Task: estimate the PET-OMat-S+D3(BJ) (machine-learned potential) result for SnCdTe2 [R3m].
Answer: volume 35 Å^3/atom

Q: What does PBEsol give for Co4HfZrSi4 [Cmmm]?
A: The volume is 13 Å^3/atom.

Q: What does LDA give for CoSi [P63/mmc, No. 194] (initially wurtzite)?
A: The volume is 14 Å^3/atom.

Task: estimate the PET-OMat-S (machine-learned potential) result for Hf2Ta3C5 [R-3m, No. 166] (+0.5% uniaxial deformation along [1-100]).
Answer: volume 12 Å^3/atom

Task: estimate the PBEsol result for Ca2NbSnO6 [I4/m, No. 87] (P = 5 GPa).
Answer: volume 12 Å^3/atom

Q: What does PBE give for Y2Co2In [P4/mbm, No. 127]?
A: The volume is 20 Å^3/atom.

Task: estimate the WC result for BaTiO3 [R-3, No. 148].
Answer: volume 14 Å^3/atom
As measured, BaTiO3 (R3m) has a volume of 12.84 Å³/atom (diffraction).

Q: What does PBEsol give for ordered Zn0.75Hg0.25Te [P-43m, No. 215] (P-43m-ordered)?
A: The volume is 29 Å^3/atom.

Q: What does PBE+SOC give for HgNiAs [P4/nmm] (at 1.5 GPa)?
A: The volume is 17 Å^3/atom.

Task: estimate the PBEsol result for RhCu [P-6m2, No. 187].
Answer: volume 13 Å^3/atom

Task: estimate the SCAN result for Li6CTe [P-6m2, No. 187].
Answer: volume 15 Å^3/atom

Task: estimate the PET-OMat-S (machine-learned potential) result for BaSrHf2O6 [P4/mmm, No. 123] (+3% equibiaxial strain in (001)).
Answer: volume 15 Å^3/atom